First-principles data

Pt4Pd in C2/m, (100) surface, 4.0 Å film by r2SCAN meta-GGA -> vacuum work function 5.7 eV
dolomite-type MgCdC2O6 in R-3, Ga substituting for Mg, 1 in 4 by PBE+D3 (remark: doubtful: it includes the strain energy of another functional's geometry) -> substitution energy E_sub 4.3 eV
Al₃P₂As in Imm2 by HSE06@PBE -> computed bandgap 2.2 eV
ordered SrSe₀.₂₅S₀.₇₅ in Pm3̄m by DFT-LDA -> formation enthalpy -2.3 eV atom⁻¹
GeCrTe₃, Al(Cr) in a sheet, 1 in 6 by GGA-PBEsol (remark: doubtful) -> electron affinity χ 4.6 eV
platinum diarsenide, film with its surfaces parallel to the (001) planes, about 11 Å thick, with Sb for the outermost As by GGA-PBEsol -> near-Fermi-level density of states (DOS, window half-width ≈ 0.2 eV) 0.445 states/eV per atom
IrCo₃Si₄ in R3 by GGA-PBEsol -> lattice constant a 6.342 Å, lattice parameter c 7.794 Å
Pb2SnSe3 in P2/m, neutral H interstitial, 24-atom cell, from the pure elements by DFT-LDA (remark: doubtful) -> ΔE_f 1.0 eV
(110)-oriented CsRbFCl surface in P4mm, 6.3 Å film by HSE03 -> electron affinity χ 1.1 eV
NbHfSe2Te2 in P2/m by DFT-LDA -> near-Fermi-level density of states (DOS, window half-width ≈ 0.2 eV) 0.561 states/eV per atom
ordered Sn₀.₂₅Ge₀.₇₅O₂ in Immm by SevenNet-l3i5 (machine-learned potential) -> mean atomic volume 10 Å³ per atom
zinc-blende SiGe in F-43m, C substituting for Ge, 3.7% C by PW91 -> computed energy of the lowest unoccupied state relative to the highest occupied state 0.086 eV
ordered MgGe₀.₅Si₀.₅N₂ in P2₁, V(Mg)⁰ (site 2 of 2), 32-atom cell, from the pure elements by PET-OMat-S (machine-learned potential) -> ΔE_f 6.2 eV
Sc2O3 in P-3m1, (0001) surface, 11.1 Å film by GGA-PBEsol -> electron affinity χ 3.2 eV
TiB in Pnma by GGA-PBEsol -> lattice constant a 6.058 Å, b-axis lattice constant 3.034 Å, lattice parameter c 4.527 Å; vs expt.: a = 6.12, b = 3.06, c = 4.56 Å (diffraction, on the paper's own axes)
magnesium oxide, film with its surfaces parallel to the (101̄0) planes, about 12 Å thick, with Zn for the outermost Mg by GGA-PBEsol -> electron affinity χ 3.7 eV
(0001)-oriented 4H-germanium surface, 6.7 Å film, hydrogen-capped by GGA-PBEsol -> surface formation energy with respect to the bulk and H₂ molecules 0.188 J/m²
SnGe2Si5 in Amm2 by WC (remark: doubtful: it includes the strain energy of another functional's geometry) -> formation energy referenced to the Amm2 phases of Ge₃Si₅ and Sn₃Si₅ 12.27 meV atom⁻¹
zinc tin nitride in R3m, V(Zn)⁰, 28-atom cell by DFT-LDA -> largest local magnetic moment (spin contribution) 0.457 μ_B
Ti₄ZnSiC₂ in P6̄m2, V(Ti)⁰ (site 1 of 2), 32-atom cell by RPBE -> near-Fermi-level density of states (DOS, window half-width ≈ 0.4 eV) 0.564 states/eV per atom
ordered Mg₀.₅Zn₀.₅In₂O₄ in F4̄3m by r2SCAN meta-GGA -> formation enthalpy -1.9 eV atom⁻¹
PdAuSn₈ in C2, Bi(Sn) (site 1 of 2), 1 in 24 by GGA-PBEsol -> substitution energy E_sub 0.2 eV
(110)-oriented hafnium silicate surface in F4̄3m, 11.7 Å film by GGA-PBE -> electron affinity χ 4.7 eV
half-Heusler ScPtSb in F-43m, neutral Sc vacancy, 24-atom cell, from the pure elements by GGA-PBE (remark: doubtful) -> ΔE_f 3.7 eV
Ba₂TiSnO₆ in P4/mmm by TPSS (remark: doubtful: it includes the strain energy of another functional's geometry) -> formation enthalpy -2.7 eV atom⁻¹
Ge₅HfN₈ in I4̄, Al(Ge) (site 2 of 2), 1 in 10 by GGA-PBEsol -> largest local magnetic moment (spin contribution) 0.062 μ_B
ordered Sn₀.₅Ge₀.₅S₀.₅Se₀.₅ in Pmc2₁, 2D sheet, 2 layers by HSE06@PBE (remark: doubtful) -> VBM depth below vacuum 5.2 eV
(101̄0)-oriented Cd₅MgS₅Se surface in P31m, 6.2 Å film by CHGNet 0.3.0 (machine-learned potential) -> surface energy per unit area 0.2 J/m²
(010)-oriented NbPt₂ surface in Immm, 9.9 Å film by GGA-PBE -> near-Fermi-level density of states (DOS, window half-width ≈ 0.2 eV) 0.861 states/eV per atom
cadmium germanium nitride in R3m by DFT-LDA (remark: doubtful: it includes the strain energy of another functional's geometry) -> formation enthalpy 0.0 eV atom⁻¹
NbMo, film with its surfaces parallel to the (100) planes, about 8 Å thick by WC -> vacuum work function 3.4 eV
ordered Si₂.₅Ge₁.₅C in Cm by r2SCAN meta-GGA -> near-Fermi-level density of states (DOS, window half-width ≈ 0.4 eV) 0.115 states/eV per atom